IrBrCl₂ (C2/m) by r2SCAN+rVV10 => hole DOS effective mass 1.6 m_0, NV (300 K) 5.1e+19 per cm³, energy spacing of the two uppermost valence bands 0.26 eV
Sc4GeTe4 (C2/m) by HSE06 hybrid DFT => calculated energy gap 0.00 eV
CaIn5 (Immm) by r2SCAN meta-GGA => C11 55.8 GPa, C12 27.0 GPa, C13 49.7 GPa, C22 66.0 GPa, C23 30.2 GPa, C33 54.3 GPa
SmCuTeS (Pbca) by r2SCAN meta-GGA => hole eff. mass (c direction) 0.36 m_0, mh* (∥ a) 0.91 m_0, mh* along b 2.8 m_0
YMgPdZn (F-43m) by r2SCAN meta-GGA => ε2^inter(0.5 eV) 89, ε2^inter(0.75 eV) 38, ε2^inter(1 eV) 16, ε2^inter(1.25 eV) 8.9, ε2^inter(1.5 eV) 7.1, ε2^inter(2 eV) 4.8
ScMg2Rh4In (P4/mmm) by r2SCAN meta-GGA => absorption cross section per particle volume (C_abs/V) for a small sphere immersed in water, 400 to 700 nm 19 μm²/μm³, absorption cross section per particle volume (C_abs/V) for a small sphere immersed in water, 700 to 1350 nm 6.2 μm²/μm³
Ba₃SrTa₂O₉ (P-3m1) by r2SCAN + SOC => spin splitting of the valence band 0.00 meV, linear-in-k valence-band spin-splitting parameter 0.00 eV Å, conduction-band split-off energy 0.28 eV, conduction-band spin splitting 0.00 meV, spin-splitting parameter α of the conduction band 0.00 eV Å
Cs₂LaNdSe₄ (P2/m) by r2SCAN+rVV10 => number of 4p electrons per selenium atom in filled states 4.9, selenium 4p band centre (filled states only, valence band top at zero) -1.13 eV
Tb₂Te₃ (Fddd) by HSE06 hybrid DFT (remark: 4f levels left out) => calculated minimum vertical gap between the valence and conduction bands 1.06 eV, calculated electronic band gap Eg with SOC included 0.75 eV, calculated lowest direct energy gap with spin–orbit effects 0.75 eV
KTlMn2Cl6 (C2/c) by r2SCAN+U+rVV10 => electron effective mass for density of states calculations 4.0 m_0, effective density of states for electrons at T = 300 K 2e+20 per cm³, CB1–CB2 separation within the CBM spin channel 0.04 eV, effective mass of holes 14 m_0, hole DOS effective mass 9.2 m_0, NV (300 K) 7.1e+20 per cm³
Sr2Cu2S3 (C2/m) by r2SCAN + SOC => spin splitting of the valence band 0.00 meV, linear-in-k valence-band spin-splitting parameter 0.00 eV Å, conduction-band spin splitting 0.00 meV, spin-splitting parameter α of the conduction band 0.00 eV Å
BaMg(CO3)2 (R-3m) by r2SCAN shifted to the HSE06 gap => long-wavelength refractive index 1.65, ε∞ 2.71, real part of the complex refractive index at 589 nm 1.66, double refraction at long wavelengths 0.165, refractive-index anisotropy at 589 nm 0.173, Abbe value 69; vs lab value: refractive index 1.694 (at 589 nm, in the basal plane, 298 K, immersion)
ZrCoRuSi₂ (I-4m2) by r2SCAN meta-GGA => bulk resistivity times mean free path along the axis where the product is largest 17.2 ×10⁻¹⁶ Ω m²
NbFe₅Al₄ (P4/mmm) by r2SCAN meta-GGA => number of 4d electrons per niobium atom in filled states 4.3, EF-referenced center of mass of the occupied Nb 4d partial DOS -2.77 eV, number of 3d electrons per iron atom in filled states 6.9, EF-referenced center of mass of the occupied Fe 3d partial DOS -2.29 eV, number of 3p electrons per aluminum atom in filled states 2.4, EF-referenced center of mass of the occupied Al 3p partial DOS -4.03 eV
LaIrPdSb₂ (P4/nmm) by r2SCAN meta-GGA => volume per atom 22.4 Å3/atom
Na₂Co(PO₄)F (Pbcn) by r2SCAN+U => E_hull 0.0 meV per atom, volumetric mass density 3.47 g cm⁻³
NaIO₃ (P6₃) by r2SCAN meta-GGA => me* in the ab plane 1.8 m_0, c-axis electron effective mass 1.1 m_0
Hf₅TiIn₆ (Immm) by r2SCAN meta-GGA => number of 5d electrons per hafnium atom in filled states 3.1, EF-referenced center of mass of the occupied Hf 5d partial DOS -1.81 eV, number of 3d electrons per titanium atom in filled states 2.8, EF-referenced center of mass of the occupied Ti 3d partial DOS -1.25 eV, number of 5s electrons per indium atom in filled states 1.0, EF-referenced center of mass of the occupied In 5s partial DOS -6.38 eV
Cu₆OF₁₁ (P1) by r2SCAN meta-GGA => number of 3d electrons per copper atom in filled states 9.1, copper 3d band centre (filled states only, valence band top at zero) -2.26 eV, number of 2p electrons per oxygen atom in filled states 5.0, oxygen 2p band centre (filled states only, valence band top at zero) -2.67 eV, number of 2p electrons per fluorine atom in filled states 5.7, fluorine 2p band centre (filled states only, valence band top at zero) -4.45 eV
NpNi₂Si₂ (I4/mmm) by r2SCAN meta-GGA => real part of the dielectric function at 633 nm 1.9, ε″(633 nm) 14
Sr₂Sn₃O₈ (C2/m) by r2SCAN meta-GGA => C46 -2.7 GPa
Mg3(BO3)2 (Pnnm) by r2SCAN meta-GGA => electron band mass 0.46 m_0
Nd₃Co₁₁B₄ (P6/mmm) by r2SCAN meta-GGA => mean atoms-in-molecules (AIM) charge on Nd 1.42 e, mean atoms-in-molecules (AIM) charge on Co -0.20 e, mean atoms-in-molecules (AIM) charge on B -0.52 e
C₂₂H₃₆N₄O₁₂ (P-1) by r2SCAN+rVV10 => electron band mass 7.90 m_0